* Ru(30-34) slab (P6₃/mmc, no. 194), non-reconstructed, misoriented from (10-11), terraces capped by a narrowly spaced plane pair, energetically preferred edge termination at the PBEsol level, its lowest-coordination site being Ru with 7 nearest neighbors: LDA on rescaled PBEsol geometries (remark: not checked against measurements) electron work function 5.14 eV [lab value: Ru (hexagonal close packed, P63/mmc): work function 4.71 eV]
* Mo(110) slab (Im-3m, no. 229), reconstruction not included: r2SCAN+rVV10 on rescaled PBEsol geometries (remark: not checked against measurements) electron work function 4.69 eV [lab value: work function 4.95 eV ((110) face)]